DFT results

When LaMg$_2$Zn$_2$ [I4/mmm] is calculated with DFT (r2SCAN), the volume is 23.0 Å³/atom. We ran DFT (r2SCAN) on Ti2Al [P63/mmc] and found that its volume is 16.5 Å³/atom. When HfTiAu$_2$ [P4mm] is calculated with DFT (r2SCAN), the volume is 18.1 Å³/atom. We ran DFT-PBEsol on Li3PTe4 [I-43m] and found that its volume is 24.8 Å³/atom. When In$_7$SnPb [P312] is calculated with PET-OMAD-S (machine-learned potential), the volume is 26.3 Å³/atom. As measured, VF5 (Pnma) at ambient pressure has a volume of 14.16 Å³/atom (diffraction). We ran SevenNet-l3i5+D3(BJ) (machine-learned potential) on VF5 [P4/n] (at 6 GPa) and found that its volume is 11.2 Å³/atom. We ran optB88-vdW on 1T-hafnium disulphide (at 4 GPa) and found that its volume is 20.5 Å³/atom. We ran r2SCAN50 on SiGe3 [R3m] and found that its volume is 21.4 Å³/atom. When In$_4$NP$_2$As [Cm] is calculated with hybrid DFT (HSE06), the volume is 23.3 Å³/atom. When InAl$_3$As$_4$ [Amm2] is calculated with hybrid DFT (HSE06), the volume is 24.2 Å³/atom. We ran r2SCAN+D3(BJ) on Nb3MoS8 [R3m] (+3% biaxial strain in the (0001) plane) and found that its volume is 19.8 Å³/atom. When Mg$_2$In$_2$O$_5$ [R3m] (under uniaxial strain of +1.5% in the [0001] direction) is calculated with PBEsol+D3(BJ), the volume is 13.1 Å³/atom. We ran DFT (LDA) on Ca2SnS4 [Pbam] and found that its volume is 21.7 Å³/atom. We ran r2SCAN+rVV10 on ZrPdNiGa [F$\bar{4}$3m] and found that its volume is 15.1 Å³/atom. When B$_2$AsSb [P$\bar{4}$m2] is calculated with DFT (LDA), the volume is 15.2 Å³/atom. When TiTa$_2$Nb$_3$ [P4/mmm] (under uniaxial strain of -1.5% in the [110] direction) is calculated with hybrid DFT (HSE06), the volume is 17.7 Å³/atom. We ran PBEsol+D3(BJ) on Sr$_4$BaO$_5$ [I4/mmm] and found that its volume is 17.2 Å³/atom. We ran MACE-MPA-0+D3(BJ) (machine-learned potential) on Cs3AgAuI [I4/mmm] and found that its volume is 42.0 Å³/atom. When CoMoN$_2$ [P6$_3$mc] is calculated with PET-OMat-S (machine-learned potential), the volume is 10.2 Å³/atom. When HfMoS$_2$Te$_2$ [P$\bar{6}$m2] is calculated with vdW-DF2, the volume is 26.6 Å³/atom. We ran DFT (r2SCAN) on La3AuS6 [P-1] (-1.2% biaxial strain in the (001) plane) and found that its volume is 25.8 Å³/atom. We ran HSE06+D3 on HfSe$_2$Br$_2$ [C2/m] and found that its volume is 27.9 Å³/atom. When AuCuSc$_2$Te$_4$ [I$\bar{4}$2m] is calculated with DFT-PBEsol, the volume is 30.7 Å³/atom. We ran DFT-PBEsol on Ni$_4$Au [C2/m] (remark: doubtful: it relaxed to a cell whose proportions differ from the given one's by over 8%) and found that its volume is 12.0 Å³/atom.